crystal  space group  case  theory  remark  result  experiment
beta-GaN(110) surface  -  15.9 Å thin film  DFT-PBEsol  -  electron affinity 4.26 eV  GaN (P63mc): electron affinity = 4.1 eV
ordered W0.5Mo0.5O3  No. 38  two-dimensional structure, 3 ML  rev-vdW-DF2  doubtful  work function 8.13 eV  -
O6 Pb2 Ti1 Zr1  No. 25  -  HSEsol  -  calculated widest gap near the Fermi level 3.565 eV; calculated gap between filled and empty levels 3.565 eV  -
Fe4 Ni1  No. 87  -  MACE-MPA-0 (machine-learned potential)  -  formation energy 0.03 eV per atom  -
As1 Li9 Sb2  No. 63  -  DFT-PBEsol  -  hole mass (harmonic mean over directions) 0.445 m_e; energy of mixing from Li3Sb and Li3As in the P63/mmc structure 7.477 meV/atom  -
Li2TaNbO6  R3  neutral Nb-on-Li antisite (site 1 of 2), 40-atom cell  DFT-PBE  -  net spin moment of the cell 1.999 μB  -
Fe3 Ni2(001) surface  No. 12  11.0 Å thin film  DFT-PBE  -  work function 4.61 eV  -
smithsonite (ZnCO3)  R-3c  -  DFT-PBE  -  volume 9.7 Å³ per atom  volume = 9.39 Å³/atom (diffraction)
C3 Si2 Ta1  No. 156  -  DFT-PBEsol  -  lattice constant a 3.157 Å; lattice constant c 8.046 Å; density 6.530 g/cm³; mean distance to the nearest neighbour 1.931 Å; shortest distance between two atoms 1.907 Å  -
B2 N1 P1  No. 156  neutral P monovacancy, 36-atom supercell  HSE06@PBE  -  calculated widest gap near the Fermi level 1.596 eV; calculated gap between filled and empty levels 1.596 eV; net spin moment of the cell 1 μB; largest spin moment on one atom 0.148 μB  -
Al5 As1 N2 P2(11-20) surface  No. 160  3.6 Å thin film  DFT-r2SCAN  -  electron affinity 3.49 eV  -
Hf2 Li6 O7  No. 15  -  DFT-r2SCAN  doubtful: it includes the strain energy of another functional's geometry  formation energy -2.89 eV per atom  -
1T-PtSe2  No. 164  two-dimensional structure, 3 ML  DFT (LDA)  doubtful  work function 4.97 eV  -
Al1 As2 Ga3 P2(010) surface  No. 8  3.9 Å thin film  DFT-PBEsol  -  electron affinity 3.79 eV  -
Ag1 Bi1 K2  No. 63  -  MACE-MPA-0 (machine-learned potential)  -  volume 36.6 Å³ per atom  Ag1 Bi1 K2 (C2221): volume = 35.01 Å³/atom (diffraction)
ScAl2N3  Immm  neutral H interstitial, 30-atom cell, from the pure elements  LAK  doubtful: it includes the strain energy of another functional's geometry  formation energy 2.93 eV  -
B2 Co1 Ni1(010) surface  No. 38  8.8 Å thin film  DFT-PBE  -  mean distance to the nearest neighbour 1.922 Å; distance between the film's outermost nuclei 7.223 Å; shortest distance between two atoms 1.731 Å  -
alpha-SnO  P4/nmm  sheet, 2 layers  PBE+D3(BJ)  -  electron affinity 3.52 eV  SnO (P4/nmm): electron affinity = 3.8 eV (printed film about 4 nm thick, UPS)
Ga6Te3SeS2  -  sheet  PBE+D3(BJ)  doubtful: it includes the strain energy of another functional's geometry  energy of mixing from Ga2TeSe and Ga2TeS as such sheets -1.776 meV/atom  -
AlN  Fm-3m  -  PET-OMAD-S (machine-learned potential)  -  volume 8.3 Å³ per atom  AlN (P63mc): volume = 10.43 Å³/atom (diffraction)
As3 Ga1 In2  No. 156  Pb on the Ga site (site 1 of 2), substitution level 1/6  PW91  doubtful: it includes the strain energy of another functional's geometry  substitution energy 0.81 eV  -
C  -  substitutional Si in a sheet, Si doping level: 5.56%  DFT-HSE06  doubtful: the k-mesh, or the interpolation on it, may be too coarse  electron affinity 4.14 eV  -
Ca1 Cl2  -  (111)-cut slab, thickness ≈ 8 Å, I substituted for the outermost Cl  HSE06@PBE  -  calculated band gap 5.59 eV  -
Al1 Ga1 In2 Sb4(010) surface  No. 8  9.1 Å thin film  DFT-r2SCAN  -  calculated smallest direct gap 1.299 eV  -